First-principles data

* SrAsH (P2_1/m, no. 11), Se replacing As, substitution level 1/16: r2SCAN meta-GGA unit cell dimension a 4.370 Å, lattice constant b 4.765 Å, c-axis length 6.462 Å, average nearest-neighbor distance at the doped site 1.515 Å, relative change in volume per atom -0.688 %
* Ca4IrO6 (R-3c, no. 167), Al replacing Ir, substitution level 1/4: r2SCAN meta-GGA unit cell dimension a 9.292 Å, c-axis length 11.12 Å, mean distance between the dopant and its 6 nearest neighbours 1.952 Å, relative change in volume per atom -0.824 %
* sulvanite-type Cu3VTe4 (P-43m, no. 215), Ni replacing Cu, substitution level 1/12: r2SCAN meta-GGA unit cell dimension a 5.893 Å, mean distance between the dopant and its 4 nearest neighbours 2.494 Å, relative change in volume per atom -0.650 %
* CuMnAs (P4/nmm, no. 129): DFT (PBEsol) unit cell dimension a 3.581 Å, c-axis length 6.348 Å; vs experiment: CuMnAs (P4/nmm): a = 3.82, c = 6.318 Å (film, X-ray diffraction)
* Li2ScMnSe4 (P2/m, no. 10), Bi replacing Se (next to 3 Li, 2 Mn and 1 Sc), substitution level 1/16: DFT (PBEsol) unit cell dimension a 6.461 Å, lattice constant b 3.760 Å, c-axis length 6.721 Å, mean distance between the dopant and its 6 nearest neighbours 2.875 Å, relative change in volume per atom 1.853 %
* ZnGa2O4 (I4_1/amd, no. 141), Ag replacing Ga, substitution level 1/8: r2SCAN meta-GGA unit cell dimension a 5.948 Å, c-axis length 8.408 Å, mean distance between the dopant and its 6 nearest neighbours 2.149 Å, relative change in volume per atom 2.254 %
* TiNbMo6 (P4/mmm), Mn substituting for Mo (site 2 of 3), 1 in 24: r2SCAN meta-GGA unit cell dimension a 4.463 Å, c-axis length 6.307 Å, mean distance between the dopant and its 8 nearest neighbours 2.696 Å, relative change in volume per atom -0.994 %
* HfO2, (100) slab, with a thickness of about 7 Å: DFT (PBEsol) unit cell dimension a 3.565 Å, lattice constant b 5.145 Å, average distance from each atom to its closest neighbor 1.998 Å, out-of-plane distance between the outermost atoms 5.612 Å
* Ag3AuSe2 (I4132), P substituting for Se, 1 in 8: r2SCAN meta-GGA unit cell dimension a 9.987 Å, mean distance between the dopant and its 7 nearest neighbours 2.592 Å, relative change in volume per atom -1.384 %
* NaYPO4F (C2/m, no. 12), Hf replacing Y, substitution level 1/4: r2SCAN meta-GGA unit cell dimension a 8.887 Å, lattice constant b 6.911 Å, c-axis length 6.423 Å, mean distance between the dopant and its 8 nearest neighbours 2.275 Å, relative change in volume per atom -1.483 %
* chalcopyrite CuAlTe2, Sn replacing Cu, substitution level 1/10: r2SCAN meta-GGA unit cell dimension a 6.113 Å, c-axis length 12.11 Å, mean distance between the dopant and its 4 nearest neighbours 3.042 Å, relative change in volume per atom 3.269 %
* WGa2SbO8 (Cmmm, no. 65): r2SCAN meta-GGA (remark: doubtful: two programs disagree under PBEsol) unit cell dimension a 6.424 Å, lattice constant b 6.550 Å, c-axis length 6.180 Å
* ZrFeSb (P63mc): DFT (PBEsol) unit cell dimension a 4.304 Å, c-axis length 6.645 Å, density 8.375 g cm⁻³, average distance from each atom to its closest neighbor 2.612 Å, minimum nearest-neighbour distance 2.579 Å
* C15 TiCo2 (Fd-3m, no. 227), Cd replacing Co, substitution level 1/16: DFT (PBEsol) unit cell dimension a 6.633 Å, mean distance between the dopant and its 6 nearest neighbours 2.458 Å, relative change in volume per atom 3.738 %
* Zr6IrSb2 (P-62m, no. 189): r2SCAN meta-GGA unit cell dimension a 7.865 Å, c-axis length 3.675 Å
* PtPdAgGa (P4mm, no. 99), Zn replacing Pt, doped with 25% zinc: r2SCAN meta-GGA unit cell dimension a 2.919 Å, c-axis length 7.194 Å, mean distance between the dopant and its 13 nearest neighbours 2.873 Å, relative change in volume per atom 0.202 %
* Cs3PoSe (P-6, no. 174), S replacing Po (site 2 of 2), substitution level 1/6: r2SCAN meta-GGA unit cell dimension a 9.704 Å, c-axis length 6.019 Å, mean distance between the dopant and its 9 nearest neighbours 3.790 Å, relative change in volume per atom -3.385 %
* YRuGa3 (Pm-3m, no. 221), Pb replacing Ga (14-fold site), substitution level 1/18: r2SCAN meta-GGA unit cell dimension a 6.412 Å, mean distance between the dopant and its 14 nearest neighbours 3.264 Å, relative change in volume per atom 1.105 %
* Au2AgAlTe4 (I-42m, no. 121), Bi replacing Au, substitution level 1/8: r2SCAN meta-GGA unit cell dimension a 6.291 Å, c-axis length 12.58 Å, mean distance between the dopant and its 4 nearest neighbours 2.999 Å, relative change in volume per atom 2.697 %
* GaSe, 2D slab: r2SCAN meta-GGA unit cell dimension a 3.769 Å, out-of-plane distance between the outermost atoms 4.753 Å
* Ni2Cu7 (P-31m, no. 162): r2SCAN meta-GGA unit cell dimension a 4.341 Å, c-axis length 6.151 Å
* ordered CdSe0.5Te0.5 (Pmm2, no. 25): r2SCAN meta-GGA unit cell dimension a 4.501 Å, lattice constant b 4.501 Å, c-axis length 18.91 Å
* NbRu2RhAl2 (P4mm, no. 99), Ni replacing Ru (8-fold site), substitution level 1/8: r2SCAN meta-GGA unit cell dimension a 3.014 Å, c-axis length 9.268 Å, mean distance between the dopant and its 8 nearest neighbours 2.576 Å, relative change in volume per atom -1.200 %
* V2AlF9 (P-3m1, no. 164): r2SCAN meta-GGA unit cell dimension a 5.340 Å, c-axis length 6.545 Å
* ordered Mg0.25Cd0.5Hg0.25Te (Pm, no. 6), Cl replacing Te (next to 1 Cd, 2 Hg and 1 Mg), substitution level 1/16: r2SCAN meta-GGA unit cell dimension a 8.021 Å, lattice constant b 4.671 Å, c-axis length 7.995 Å, mean distance between the dopant and its 4 nearest neighbours 3.042 Å, relative change in volume per atom 0.946 %
* Sc4C3 (I-43d, no. 220), Ru replacing Sc, substitution level 1/16: r2SCAN meta-GGA unit cell dimension a 7.130 Å, mean distance between the dopant and its 3 nearest neighbours 2.247 Å, relative change in volume per atom -3.087 %
* Zn2Sn2GeO8 (C2/m, no. 12): DFT (PBEsol) unit cell dimension a 11.12 Å, lattice constant b 3.129 Å, c-axis length 10.42 Å, density 5.562 g cm⁻³, average distance from each atom to its closest neighbor 1.946 Å, lattice angle β of the conventional cell 110.5 °
* In5Ga2Sn4 (C2/m, no. 12), Pb replacing Sn (8-fold site), substitution level 1/12: r2SCAN meta-GGA unit cell dimension a 20.76 Å, lattice constant b 3.205 Å, c-axis length 8.845 Å, mean distance between the dopant and its 8 nearest neighbours 3.255 Å, relative change in volume per atom 0.522 %
* wurtzite-stannite Cu2ZnGeS4 (Pmn21), W substituting for Zn, 1 in 4: HSE06 hybrid DFT unit cell dimension a 7.430 Å, lattice constant b 6.662 Å, c-axis length 6.242 Å, mean distance between the dopant and its 4 nearest neighbours 2.267 Å, relative change in volume per atom 1.964 %
* In2Ga2S5Se (C2): r2SCAN meta-GGA unit cell dimension a 11.19 Å, lattice constant b 6.435 Å, c-axis length 6.922 Å
* AlSb (Pa-3): r2SCAN meta-GGA unit cell dimension a 7.566 Å
* SnPtS2Te2 (P3m1, no. 156), As replacing S (site 1 of 2), substitution level 1/8: r²SCAN+D3(BJ) unit cell dimension a 3.878 Å, c-axis length 11.36 Å, mean distance between the dopant and its 3 nearest neighbours 2.688 Å, relative change in volume per atom -2.435 %